Simulation summary

rock salt tantalum monocarbide, [110] axis strained uniaxially by -0.8% / LDA / calculated E_gap 0.00 eV
hexagonal AlAuB4 (aluminum gold boride) (space group #191) / HSE12s / calculated E_gap 0.00 eV
A15-type V3Ge, [001], [110] shear strain component = +3.38% / LDA / calculated E_gap 0.00 eV; vs measured: unstrained V3Ge (Pm-3n): band gap 0 eV (a metal, no gap)
tetragonal lanthanum copper oxyselenide (space group #129) / GGA-PBEsol / calculated E_gap 1.41 eV; vs measured: band gap 2.8 eV (direct)
GaV2C MAX phase, under uniaxial strain of +1% in the [1-100] direction, other dimensions fixed / HSE06 / calculated E_gap 0.00 eV
monoclinic Ga4PAsBiSb (space group #6) / GGA-PBEsol / calculated E_gap 0.00 eV
monoclinic Zr4FeNiAs2 (zirconium iron nickel arsenide) (space group #6) / HSE06 / calculated E_gap 0.00 eV
SnTaSTe3 (space group P3m1) / HSEsol / calculated E_gap 0.00 eV
Ca2GeS4 (space group P21/m), +2.4% uniaxial strain along [001], other dimensions held / GGA-PBEsol / calculated E_gap 1.93 eV
triclinic NiGeO2 (space group #1) / SOGGA11-X (remark: doubtful) / calculated E_gap 3.86 eV
tetragonal Ta4FeP (tantalum iron phosphide) (space group #124), under biaxial strain of -1.2% in the (001) plane / PBEsol+DMFT / calculated E_gap 0.00 eV
LuCuO2 (space group R-3m) / HSE12s / calculated E_gap 4.06 eV
HfTiS2Se2 (space group P-3m1), -0.5% biaxial strain in the (0001) plane / rev-vdW-DF2 / calculated E_gap 0.00 eV
monoclinic Ti6CSe2 (space group #12) / rMS-RPBEl / calculated E_gap 0.00 eV
anatase titania, [001], [100] shear strain component = +3.38% / DD-RSH-CAM / calculated E_gap 4.60 eV; vs measured: unstrained TiO2 (I41/amd): optical gap 3.2 eV (the edge, not the first allowed direct transition, at room temperature, by optical absorption)
C22H18O2 (space group P-1), at 3 GPa / DD-PBE0 / calculated E_gap 3.99 eV
tetragonal Ca2ScTaO6 (calcium scandium tantalum oxide) (space group #123), cell parameters taken from Sr2ScTaO6 / vdW-DF-C09 / calculated E_gap 1.97 eV
rhombohedral Zr-Mn-Zn-Hg compound ZrMnZn3Hg (space group #160), under uniaxial strain of +2.4% in the [0001] direction, other dimensions fixed / HSE12s / calculated E_gap 0.00 eV
Pt5Sn2 (space group P4/mmm) / HSE06 / calculated E_gap 0.00 eV
Al7As4Sb3 (space group R3), +2.4% uniaxial strain along [0001] / HSE06 / calculated E_gap 1.79 eV; vs measured: Al7As4Sb3 (alloy, F-43m): band gap 1.64 eV (film, photocurrent spectrum)
monoclinic Hf2Sn3Se10 (hafnium tin selenide) (space group #12) / HSE06+D3(BJ) / calculated E_gap 0.43 eV
rhombohedral CdPb2Br6 (cadmium lead bromide) (space group #166) / HSE06 / calculated E_gap 3.33 eV
cubic MnIrCoGe (manganese iridium cobalt germanide) (space group #216) / HSE06 / calculated E_gap 0.00 eV
Al4Se4TeS (space group Pmm2), +3% biaxial strain in the (100) plane / LDA / calculated E_gap 1.95 eV